First-principles data

## CsY10O10 in P4/nmm
r2SCAN+rVV10 results
surface energy of the most stable facet and termination: 0.12 J/m2
work function ϕ of the energetically favoured termination of the easiest-to-form crystal face: 1.93 eV

## Ca₃Cd₂O₅ in Immm
r2SCAN+rVV10 results
magnetic moment: 0.00 Bohr magnetons per atom

## PtS in P4₂/m
r²SCAN results
enthalpy of formation: -0.51 eV per atom
measured: PtS (cooperite (B17), P42/mmc): formation enthalpy = -83.1 kJ/mol (298 K)

## AlMo₇Si₁₅PO₄₈ in P1
r2SCAN+U results
enthalpy of formation: -2.67 eV per atom

## NaLaSb₂O₇ in Imma
r²SCAN results
magnetic moment: 0.00 Bohr magnetons per atom

## A15 Nb₃Ir, (110) surface plane
r²SCAN results
workfunction: 3.96 eV

## Fe₂Au₃B in P2₁/m, (001) surface plane
r²SCAN results
γ_surf: 0.79 J/m2

## Ti₄Re₃Pd in P4/mmm, (312) surface plane
r²SCAN results
workfunction: 3.94 eV

## Cu₃Ga₂Al₉O₁₈ in P-1
r²SCAN results
electron density-of-states effective mass: 0.48 m_0
hole density-of-states effective mass: 12.48 m_0
smallest splitting between the lowest and next conduction bands near the conduction band minimum: 0.73 eV
electron effective mass in the lightest direction: 0.40 m_0
heaviest principal electron mass: 0.55 m_0
abs(E_c↑ − E_c↓): 0.00 eV

## Ta₂BSe₂ in R-3m
r2SCAN+rVV10 results
shear modulus G: 43 GPa
elastic modulus (E): 107 GPa

## YHf₂Zr₁₀C₈O₈ in R-3m, interstitial helium
r²SCAN results
He–host binding energy for a single guest atom: -0.27 eV
relaxation volume Ω_rel of an interstitial helium atom: 2.8 Å3
M_tot(host cell + one He atom) − M_tot(host cell): 0.00 Bohr magnetons

## Ta₂O₅ in I4/mmm
HSE results
calculated direct gap E_g^dir: 3.10 eV
calculated energy gap including spin-orbit interaction: 2.60 eV
measured: Ta2O5 (Amm2): band gap = 4.0 eV (powder, diffuse reflectance); Ta2O5 (phase not stated): band gap = 3.9 eV

## SrLa₂Ga₂O₇ in Ama2, (111) surface plane
r²SCAN results
γ_surf: 1.26 J/m2

## Zr3Pb2C2 in R-3m, (0001) surface
r²SCAN results
remark: on (0001), next to Pb
kinetic barrier to dissociative adsorption of H₂O gas with the r2SCAN meta-GGA: 1.39 eV
ΔE‡_diss(H₂O*, r²SCAN): 1.49 eV
H₂O dissociation TS energy (r2SCAN): 1.39 eV
r²SCAN co-adsorption energy of adjacent H₂O fragments: 0.99 eV

## YIn₂(BO₃)₃ in P-3c1, neutral oxygen vacancy
HSE results
vacancy-induced change in total magnetic moment: 0.00 Bohr magnetons

## Gd₃YO₆ in R-3, (14-50) surface plane
r²SCAN results
γ_surf: 1.38 J/m2

## Rh₄ZnTlGa₂ in I4/mmm
r²SCAN results
density: 11.77 g/cm^3
cohesive energy per atom: 4.37 eV per atom
total density of states (TDOS) at E_F: 0.332 per eV per atom

## Fe₁₅O₁₆ in P-1, (001) surface plane
r2SCAN+U+rVV10 results
γ_surf: 0.31 J/m2

## GaSbTe in Pnma
r²SCAN results
calculated band gap: 0.88 eV

## Cd(OH)Cl in R-3m
r2SCAN+rVV10 results
enthalpy of formation: -1.25 eV per atom
measured: Cd(OH)Cl (P63mc): formation enthalpy = -119 kcal/mol (298 K)

## Ba4Cu3O6(CO3) in R3m
r2SCAN+U results
largest atomic magnetic moment: 0.53 Bohr magnetons
saturation magnetization: 0.00 T
ferromagnetic stabilization energy relative to the lowest competing magnetic order: -145.9 meV per magnetic atom

## Pd₃Au₃Zn₂Al₄ in P-3m1, (01-13) surface plane
r²SCAN results
γ_surf: 1.11 J/m2

## MgAg₆In in P4/mmm
r²SCAN results
enthalpy of formation: -0.09 eV per atom

## TiNbTc in P3m1, (01-12) surface
r²SCAN results
γ_surf: 2.47 J/m2

## Ni2MnO3 in Fm-3m
HSE results
enthalpy of formation: -1.59 eV per atom

## BaRuO₃ in P6₃/mmc
r²SCAN results
remark: the magnetic order is undecided
largest atomic magnetic moment: 1.12 Bohr magnetons
saturation magnetization: 0.08 T
modulus of the electron spin polarization P(E_F): 7 %
ferromagnetic stabilization energy relative to the lowest competing magnetic order: -5 meV per magnetic atom
measured: BaRuO3 (3C cubic perovskite, Pm-3m): saturation moment per atom = 0.16 μB

## SrNd₂Os₃Si₉ in Cm, neutral neodymium vacancy, Nd-rich regime
r²SCAN results
E_form: 5.29 eV

## Ga2GeO5 in P2/m
r²SCAN results
B_0: 127 GPa

## CeSi in Pnma
r²SCAN results
volume per atom: 24.4 Å³ per atom
measured: volume = 24.42 Å³/atom (diffraction)

## MnFeOsIr in P21/m
r²SCAN results
shear modulus G: 116 GPa
elastic modulus (E): 296 GPa

## LiPt₄CuZnAl in P4/mmm, (001) surface plane
GGA-PBEsol results
γ_surf: 1.62 J/m2

## Ca₄SnS₅ in C2/m
r²SCAN results
B_0: 61 GPa